Calculated properties

| Formula | Symmetry | Case | Theory | Remark | Result | measured |
|---|---|---|---|---|---|---|
| NaAu2 | Fd-3m | -1% biaxial strain in the (001) plane | PBE | - | density of states at the Fermi level 0.238 states/eV per atom; energy relative to the unstrained cell 1.126 meV/atom; mean in-plane stress, positive in tension -0.913 GPa | - |
| VC | Fm-3m | on the lattice of TaC | WC | - | density of states at the Fermi level 0.806 states/eV per atom; mean Fermi velocity 3.562 10⁵ m/s; largest spin moment on one atom 0.000 μB | - |
| Ru3Rh2Al5 | P4/mmm | +2% biaxial strain in the (100) plane | vdW-DF-cx | doubtful: the k-mesh, or the interpolation on it, may be too coarse | density of states at the Fermi level 0.555 states/eV per atom | - |
| CoTe | P63/mmc | +1.5% biaxial strain in the (0001) plane, other dimensions held | r2SCAN+SOC | - | density of states at the Fermi level 0.730 states/eV per atom; energy relative to the unstrained cell 6.822 meV/atom; mean in-plane stress, positive in tension 4.062 GPa | - |
| InH₃ | P-3m1 | at a pressure of 12 GPa | LDA | - | density of states at the Fermi level 0.173 states/eV per atom; mean Fermi velocity 8.287 10⁵ m/s | - |
| SnGe | P6₃/mmc | - | RPBE | doubtful | density of states at the Fermi level 0.461 states/eV per atom; mean Fermi velocity 10.44 10⁵ m/s | - |
| Zr5CN4 | I4/m | - | PBEsol | - | density of states at the Fermi level 0.268 states/eV per atom | - |
| Cu₂CdSnO₄ | P-3m1 | at a pressure of 10 GPa | PBEsol | - | density of states at the Fermi level 0.374 states/eV per atom; spin polarisation near the Fermi level -35.99 %; largest spin moment on one atom 0.151 μB | - |
| RuSi₂ | Fm-3m | with the lattice vectors of NiSi₂ | WC | - | density of states at the Fermi level 0.709 states/eV per atom; mean Fermi velocity 5.710 10⁵ m/s | - |
| ZrHfC₂ | P4/mmm | - | PBE | - | density of states at the Fermi level 0.139 states/eV per atom | - |
| LaN | Fm-3m | on the lattice of InN | rev-vdW-DF2 | - | density of states at the Fermi level 0.378 states/eV per atom; mean Fermi velocity 7.005 10⁵ m/s | - |
| NbMoS4 | P-6m2 | +3% biaxial strain in the (0001) plane, other dimensions held | PBE+D3(BJ) | - | density of states at the Fermi level 0.479 states/eV per atom; energy relative to the unstrained cell 25.09 meV/atom; mean in-plane stress, positive in tension 7.016 GPa | - |
| Pd₂BiAs | P-6m2 | - | LAK | doubtful: it relaxed to a cell whose proportions differ from the given one's by over 8% | density of states at the Fermi level 0.517 states/eV per atom; mean Fermi velocity 7.258 10⁵ m/s | - |
| A15 V3Ga | Pm-3n | - | rSCAN | - | density of states at the Fermi level 1.951 states/eV per atom | - |
| GaAlNSb | P3m1 | - | r2SCAN+rVV10 | - | density of states at the Fermi level 0.332 states/eV per atom | - |
| Cu | Fm-3m | - | r²SCAN | - | density of states at the Fermi level 0.288 states/eV per atom; mean Fermi velocity 11.42 10⁵ m/s; shear modulus (Hill average) 57.46 GPa; Young's modulus (Hill average) 154.2 GPa; elastic constant C11 200.8 GPa; elastic constant C12 143.6 GPa | shear modulus 48 GPa (bulk), Young's modulus 125 GPa (annealed), C11 168.7 GPa (fcc, 300 K, resonant ultrasound spectroscopy), C12 122 GPa (fcc) |
| MoW₃ | Fm-3m | - | LDA | doubtful: the k-mesh, or the interpolation on it, may be too coarse | density of states at the Fermi level 0.534 states/eV per atom; mean Fermi velocity 5.007 10⁵ m/s | - |
| TiNbMo2 | Fm-3m | - | r²SCAN | - | density of states at the Fermi level 1.146 states/eV per atom; mean Fermi velocity 4.957 10⁵ m/s; shear modulus (Hill average) 36.42 GPa; Young's modulus (Hill average) 103.0 GPa; elastic constant C11 292.6 GPa; elastic constant C12 154.4 GPa | - |
| MnTe | Fm-3m | +1% (111) biaxial strain | PBE | not the ground state | density of states at the Fermi level 0.731 states/eV per atom; mean Fermi velocity 5.220 10⁵ m/s; spin polarisation near the Fermi level -33.88 %; largest spin moment on one atom 4.028 μB; mean in-plane stress, positive in tension 0.854 GPa | unstrained MnTe (NiAs type, P63/mmc): ordered moment 5 μB (for Mn) |
| CoPtPdZn | Pmm2 | -1% (100) biaxial strain | PBEsol | - | density of states at the Fermi level 0.971 states/eV per atom; mean Fermi velocity 2.479 10⁵ m/s; spin polarisation near the Fermi level -72.67 %; largest spin moment on one atom 1.933 μB | - |
| TaV₂ | Fd-3m | with the lattice vectors of ZrV₂ | revTPSS | - | density of states at the Fermi level 1.994 states/eV per atom | - |
| Mg₂BiNbN₄ | I-4m2 | - | SCAN | - | density of states at the Fermi level 0.130 states/eV per atom | - |
| Mg₃Al₄ | C2/m | +2% biaxial strain parallel to (001), zero out-of-plane strain | r²SCAN | - | density of states at the Fermi level 0.368 states/eV per atom | - |
| ZnGeO3 | Cm | on the lattice of ZnSnO3 | r²SCAN | - | density of states at the Fermi level 0.026 states/eV per atom | - |